Simulation summary

In the lab, unstrained LiNbO3 (trigonal, R3c) shows a band gap of 4.2 eV (single crystal). When ferroelectric LiNbO3 (R3c) (+1.6% uniaxial strain along [0001]) is calculated with GW (G0W0 from PBE), the theoretical bandgap is 5.00 eV.
We ran DFT (PBEsol) on nickel disilicide (NiSi2) (Fm-3m) (+3.6% shear strain between [001] and [110]) and found that its density of electronic states g(E) within roughly 0.2 eV on either side of the Fermi level is 0.301 states/eV per atom, its mean Fermi velocity ⟨v_F⟩ is 6.395 10⁵ m/s, its elastic strain energy is 3.931 meV per atom and its shearing stress (τ) is 2.801 GPa.
Experimentally, NaI (Fm-3m) has a density of 3.67 g/cm³ (undoped) and a = 6.46 Å (rock-salt (B1), 298 K). We ran DFT (r2SCAN) on NaI (Fm-3m) and found that its volumetric mass density is 3.717 g/cm3, its mean NN distance is 3.223 Å, its lattice constant a is 6.446 Å and its I-site bond length averaged over the 6 nearest neighbours is 3.223 Å.
We ran hybrid DFT (HSE06) on La3ScO6 (Pm) (on the lattice of La3YO6) and found that its theoretical bandgap is 5.06 eV.
When Cd3Zn3STe5 (P3m1) is calculated with PBEsol+D3(BJ), the theoretical bandgap is 0.58 eV.
When Sr2HfRuO6 (C2/m) is calculated with DFT (PBEsol), the density of electronic states g(E) within roughly 0.2 eV on either side of the Fermi level is 0.268 states/eV per atom, the spin polarization near E_F is -92.74 % and the max. atomic spin moment m_s is 1.381 μ_B.
Experiment gives Si3N4 (P63/m) a volume of 10.40 Å³/atom (295 K, diffraction). When willemite-II Si3N4 (I-43d) is calculated with SevenNet-0 (machine-learned potential), the atomic volume is 9.7 Å³ per atom.
We ran DFT (PBE) on LiNbO2 (P63/mmc) and found that its static dielectric constant is 15.8.